| formula | symmetry | system | experiment | functional | average volume per atom [Å^3/atom] |
|---|---|---|---|---|---|
| TiV₃O₈ | Cm | biaxially strained by -3.6% in the (001) plane | - | PET-OMat-S (machine-learned potential) | 11.8 |
| cubic BaTiO3 | Pm-3m | -1.2% biaxial strain in the (001) plane | unstrained BaTiO3 (Pm-3m): volume = 12.86 Å³/atom (diffraction) | GGA-PBE | 12.9 |